Within PBEsol, Sn2GeSiO8 (P3) is found to have an a of 5.358 Å, a lattice parameter c of 9.575 Å, a density of 3.252 g/cc and an average nearest-neighbour interatomic distance of 1.723 Å. Within CHGNet 0.3.0 (machine-learned potential), chromium diantimonide (CrSb$_2$) (Pnn2) is found to have a cell volume per atom of 23 A^3/atom. In the lab, CrSb2 (Pnnm) shows a volume of 22.59 Å³/atom (diffraction). Within PBE, Dy2Ni3Ga9 (Cmcm) is found to have a cell volume per atom of 16 A^3/atom. Ga2SeS (P-6m2) (+1% uniaxial strain along [1-100]) was studied in GLLB-SC, where its calculated direct gap E$_g$,dir equals 1.789 eV. Within PBEsol, BaCaSb4O12 (P-31m) is found to have an average electron effective mass of 0.41 m_0. A two-dimensional (2D) nanosheet of chromium diselenide (CrSe$_2$) was studied in PBE, where its work function equals 5.5 eV. Within GFN1-xTB (tight binding), titania (TiO$_2$) (P6$_2$22) (biaxial ε$_∥$ = -4.5%, (11$\bar{2}$0) plane) is found to have a cell volume per atom of 16 A^3/atom. As measured, unstrained TiO2 (P42/mnm) has a volume of 10.38 Å³/atom (diffraction). Within PBE, Mo$_2$STe$_3$ (P$\bar{3}$m1) (-2.25% (0001) biaxial strain, out-of-plane dimension fixed) is found to have a calculated band-gap energy of 0.0 eV.